First-principles data

[GGA-PBEsol] HfTiCN (P4/mmm): bulk modulus = 272 GPa
[GGA-PBEsol] zincblende AlSb: average lattice thermal conductivity at room temperature = 39.24 W/(m·K), average lattice thermal conductivity of the isotopically pure crystal at room temperature = 40.12 W/(m·K) [experiment: thermal conductivity 57 W/(m K) (300 K, handbook value)]
[r²SCAN] SnSi3 (P-4m2), +1.5% biaxial strain in the (001) plane, other dimensions held: mean NN distance = 2.464 Å, shortest Si–neighbor distance in the first coordination shell = 2.424 Å, longest Si bond length in the first coordination shell = 2.584 Å
[GGA-PBEsol] NbIr3 (Pm-3m): intrinsic resistivity at 300 K = 8 μΩ·cm
[RPBE] Li2CaPbO4 (I-42m): average electron effective mass = 0.64 m0
[GGA-PBEsol] cubic InP (F-43m), under biaxial strain of -1% in the (111) plane: softest optical mode frequency at q = 0 (negative if unstable) = 299.1 cm-1, average lattice thermal conductivity at room temperature = 62.55 W/(m·K), phonon thermal conductivity κ_ph in the plane normal to c at room temperature = 61.58 W/(m·K), c-axis phonon thermal conductivity κ_ph at room temperature = 64.50 W/(m·K), average lattice thermal conductivity of the isotopically pure crystal at room temperature = 63.25 W/(m·K) [experiment: InP (F-43m): thermal conductivity 0.68 W/(cm K) (300 K, n-type); unstrained InP (zincblende, F-43m): thermal conductivity 0.7 W/(cm K) (300 K)]
[GGA-PBE] B2 CoAl, under biaxial strain of +1.6% in the (001) plane: ρλ figure of merit for basal-plane transport = 15.68 10⁻¹⁶ Ω m², (ρλ)_c = 19.91 10⁻¹⁶ Ω m², elastic strain energy = 5.714 meV atom⁻¹, mean biaxial stress (tension positive) = 4.863 GPa
[PET-OMAD-S (machine-learned potential)] zinc-blende CdSe (F-43m): average lattice thermal conductivity at room temperature = 9.108 W/(m·K), average lattice thermal conductivity of the isotopically pure crystal at room temperature = 9.421 W/(m·K) [experiment: CdSe (P63mc): thermal conductivity 9 W/(m K) (300 K, approximate)]